First-principles data

GGA-PBE gives Zr₃CN in R3̄, rhombohedral (-0.8% strain applied along the [0001] axis) a calculated band gap of 0.00 eV.
GGA-PBE predicts that PdCuAl₄ in P4/mmm, tetragonal has a formation energy per atom of -0.26 eV atom⁻¹.
GGA-PBE predicts that Ni₂VSb in Fm3̄m, cubic (remark: without LO-TO splitting) has a highest Γ-point phonon frequency of 186 1/cm.
GGA-PBE gives IrCo2 in C2/m a magnetization M of 1.16 μB/atom.
GGA-PBE gives CsMn₂P₂ in I4/mmm, tetragonal (-2.25% (110) biaxial strain) a calculated band gap of 0.00 eV.
DFT-LDA gives CrOCl (chromium(III) oxychloride) in P2/c, monoclinic a hole effective mass (harmonic mean over directions) of 2.046 m_e and a max. atomic spin moment ms of 2.858 μB.
MS2 predicts that HfMoS₄ in P6̄m2, hexagonal (remark: doubtful) has a DOS near EF (about ±0.2 eV) of 0.109 states/eV per atom.
DFT-LDA predicts that Mn₅FeGe₂ in Amm2, orthorhombic has a V/N of 11.1 Å³/atom.
PET-OMAD-S (machine-learned potential) predicts that CaBGeN in P4/nmm, tetragonal (remark: without LO-TO splitting) has a highest Γ-point phonon frequency of 1292 1/cm.
GW (G₀W₀@PBE) predicts that B₃N₂P in Imm2, orthorhombic (+3% shear, axes [001] and [100]) has a calculated band gap of 1.76 eV.
Experiment gives Al2SiO5 (sillimanite, Pnma) a formation enthalpy of -2586.1 kJ/mol (298.15 K). DFT-LDA predicts that Al₂SiO₅ in Cmcm, orthorhombic (remark: doubtful: it includes the strain energy of another functional's geometry) has a formation energy per atom of -3.21 eV atom⁻¹.
GGA-PBE predicts that TaNbW₂C₄ in P2/m, monoclinic (+1% (100) biaxial strain) has a V/N of 11.0 Å³/atom.
GGA-PBE gives Pb₃Zr₂SnO₉ in P4/mmm, tetragonal (under 4 GPa pressure) a calculated lowest direct band-gap energy E_dir of 2.502 eV.
In experiments on BaTiO3 (P4mm), the smallest direct gap is 3.05 eV (tetragonal, single crystal, 298 K, from k^2 extrapolation, optical absorption edge). PBE0 gives tetragonal BTO in P4mm, tetragonal a calculated lowest direct band-gap energy E_dir of 4.478 eV.
In experiments on unstrained Ga2PAs (alloy, F-43m), the band gap is 2.0 eV (300 K). HSE06@PBE predicts that Ga2PAs in Cm (+3% uniaxial strain along [100], other dimensions held) has a calculated band gap of 1.54 eV.
DFT-LDA predicts that ZrSiC₂ in P6₃mc, hexagonal (remark: doubtful: it includes the strain energy of another functional's geometry) has a formation energy per atom of 0.03 eV atom⁻¹.
GGA-PBE gives MgZn₅O₆ in Cm, monoclinic (+0.8% (001) biaxial strain) a hole effective mass (harmonic mean over directions) of 0.578 m_e, an E_strain of 1.055 meV per atom and a direction-averaged in-plane stress σip (positive for tension) of 1.630 GPa.
PBE0@PBE predicts that SnSiO₄ in P6₃, hexagonal (under 12 GPa pressure) has a calculated band gap of 5.60 eV.
PET-OMAD-S+D3(BJ) (machine-learned potential) predicts that WMoSe₄ in Pmmn, orthorhombic (-4.5% strain applied along the [001] axis) has a frequency of the lowest Γ-point optical mode (negative values denote imaginary frequencies) of 28.85 1/cm.
HSE06@PBE gives GeSiAs₂O in Cc, monoclinic (-1.2% (100) biaxial strain) (remark: doubtful: the step to a band edge, which was taken from another method's bands, may not hold here) a calculated lowest direct band-gap energy E_dir of 1.510 eV.
DFT-LDA predicts that a 2D form of InSbSe₂Te has a work function φ of 5.66 eV.
r²SCAN gives Ga2AlAs3 in I-4m2 (+3% biaxial strain in the (001) plane, other dimensions held) an E_strain of 20.57 meV per atom and a direction-averaged in-plane stress σip (positive for tension) of 4.495 GPa.
PET-MAD-S 1.6 (machine-learned potential) predicts that Zr₃Nb₃C₂N₄ in P4mm, tetragonal has a frequency of the lowest Γ-point optical mode (negative values denote imaginary frequencies) of 69.58 1/cm.
As measured, SiC (P63mc) has a formation enthalpy of -66.6 kJ/mol (4H). GGA-PBEsol predicts that 4H-silicon carbide has a formation energy per atom of -0.26 eV atom⁻¹.
r2SCAN+rVV10 predicts that Y₂Ge₂O₅ in P3̄m1, trigonal has a calculated band gap of 0.73 eV.
r2SCAN+rVV10 gives TiSnS₂Se₂ in P3m1, trigonal (remark: doubtful: it includes the strain energy of another functional's geometry) a formation energy per atom of -0.94 eV atom⁻¹.
GGA-PBE gives InCu₇O₄ in C2/m, monoclinic a V/N of 14.9 Å³/atom.
PET-OMAD-S (machine-learned potential) predicts that ZrTa₅C₆ in P2/m, monoclinic (-1% (001) biaxial strain) has an E_strain of 3.145 meV per atom and a direction-averaged in-plane stress σip (positive for tension) of -4.497 GPa.
GGA-PBE predicts that ScTlS₂ in P6₃/mmc, hexagonal (-1.2% (101̄0) biaxial strain) (remark: without LO-TO splitting) has a highest Γ-point phonon frequency of 350 1/cm.
GGA-PBEsol gives wurtzite mercuric telluride (at the lattice parameters of CdTe) an average nearest-neighbor distance ⟨dNN⟩ of 2.814 Å and a Hg-site bond length averaged over the 4 nearest neighbours of 2.816 Å.
Experimentally, B (amorphous) has a smallest direct gap of 1.38 eV (film, from spectral dependence of imaginary permittivity, optical constants). GW (G₀W₀@PBE) predicts that alpha-boron (+2.4% shear, axes [11̄00] and [0001]) has a calculated lowest direct band-gap energy E_dir of 2.252 eV.
GGA-PBEsol predicts that W₃ReO₁₂ in Pmm2, orthorhombic has a V/N of 13.7 Å³/atom.